First-principles data

Formula & Symmetry & Case & Functional & Calculated bandgap [eV] & experiment \\
\hline
SnSi$_{7}$ & P$\bar{4}$m2 & +1% biaxial strain in the (001) plane & LDA & 0.16 & - \\
CuPtAl2 & Pmmm & on the lattice of IrPtAl2 & mBEEF & 0.00 & - \\
anatase TiO$_{2}$ & I4$_{1}$/amd & - & DD-RSH-CAM & 4.48 & band gap 3.2 eV (anatase) \\
Sr$_{4}$SSe$_{3}$ & P4/mmm & - & HSE06 & 3.14 & - \\